compound  space group  system  functional  remark  calculated E_g [eV]  experiment
Pb4Hf2TiSnO12  Imm2  -  PBEsol  -  2.27  -
TiSnSSe3  Cm  sheet, 2 layers  LDA  -  0.00  -
(1 1 1)-oriented ordered Mg0.75Cd0.25 surface  Pm-3m  12.7 Å film  PBE  -  0.00  -
(11-20)-oriented ordered In0.5Ga0.25Al0.25N surface  P3m1  6.7 Å film  HSE06@PBE  -  1.88  -
titanium diantimonide  -  (101)-oriented film, about 11 Å thick  r2SCAN  -  0.00  -
(0001)-oriented Ni2In3 surface  P-3m1  15.8 Å film  PW91  -  0.00  -
ordered SnS1.5Se0.5  P21/m  freestanding sheet, 2 layers  HSE06@PBE  -  1.76  -
(0 1 0)-oriented Li3AuS2 surface  Ibam  16.9 Å film  HSE06@PBE  -  2.71  -
Ge2N2O  Cc  (010) surface, 10.8 Å film  PBEsol  -  1.92  -
ordered Ge0.5Si0.5O2  P21  -  HSE06@PBE  -  6.10  -
InGaNSb  Cm  -  rVV10  -  0.00  -
CsKPt4Se6  R3m  -  LDA  -  0.90  -
GeTiSn2O8  R3m  -  AM05  -  2.52  -
ordered BiSbS0.5Te2.5  Pm  freestanding sheet, 3 layers  LDA  -  0.26  -
Ca2Au2Pb  P4/mbm  -  PBE  -  0.00  -
ordered Cd0.5Hg0.5S  R3m  -  HSE06@PBE  -  1.08  -
ordered In0.6Ga0.4P0.4As0.6  Imm2  -  LAK  -  1.06  -
ordered In0.75Al0.25As0.75Sb0.25  Amm2  -  LDA  -  0.00  -
Al5InN6  P31m  -  r2SCAN  -  3.61  -
ordered LuHg0.5Cd0.5  I4/mmm  -  PBE  -  0.00  -
ScTaO4  I41md  -  PBE  -  3.25  -
anatase hafnium oxide  -  -  PW91  -  4.36  HfO2 (monoclinic, P21/c): band gap 5.7 eV
seifertite (SiO2)  Pbcn  -  PBE0@PBE  -  8.44  SiO2 (hexagonal, P3121): band gap 8.9 eV (direct)
SnGeSeTe  R3m  (11-20) surface, 14.9 Å film  HSE06  doubtful: the k-points may have missed a band edge, or a crossing of bands  0.90  -
(0 1 0)-oriented orthorhombic lead fluoride surface  -  3.9 Å film  PBEsol  -  4.55  bulk PbF2 (cubic, Fm-3m): band gap 5.0 eV
ordered In0.25Ga0.75P0.75As0.25  P1  -  HSE06@PBE  -  1.74  -
(0001)-oriented Fe3Ni2 surface  R-3m  8.1 Å film  r2SCAN  -  0.00  -
(0001)-oriented lithium bismuthide surface  P63/mmc  4.3 Å film  r2SCAN+D3(BJ)  -  1.21  bulk Li3Bi (Fm-3m): band gap 0.7 eV (thermal gap)
(1 0 0)-oriented orthorhombic zinc germanium nitride surface  Pna21  10.9 Å film  HSE06@PBE  -  2.31  bulk ZnGeN2 (Pna21): band gap 3.2 eV (powder, diffuse reflectance at room temperature)
α-cristobalite GeO2  P41212  (001) surface, 5.5 Å film  SCAN  -  2.29  bulk GeO2 (amorphous): optical gap 5.63 eV
(1 1 0)-oriented rock-salt lead selenide surface  -  17.4 Å film  HSE06@PBE  -  0.97  bulk PbSe (Fm-3m): band gap 0.27 eV (powder, diffuse reflectance)
(1 0 0)-oriented magnesium metasilicate surface  C2/m  12.6 Å film  HSE06@PBE  -  6.32  bulk MgSiO3 (enstatite, Pbca): band gap 8.8 eV (300 K, normal-incidence specular reflectance)